Simulation summary

Q: What does r2SCAN+rVV10+SOC give for Ge₉C in R3m?
A: The average volume per atom is 20.5 A^3/atom.

Task: estimate the DFT-PBEsol result for Zn₄Mg₃O₇ in R3m (+2% equibiaxial strain in (0001)).
Answer: average volume per atom 12.1 A^3/atom

Measurements on SeOF2 (Pca21) find a volume of 16.44 Å³/atom (diffraction).
Q: What does DFT (LDA) give for SeOF₂ in P2₁/m?
A: The average volume per atom is 14.2 A^3/atom.

Q: What does hybrid DFT (HSE06) give for Ag₄IClBr₂ in I4̄?
A: The average volume per atom is 31.4 A^3/atom.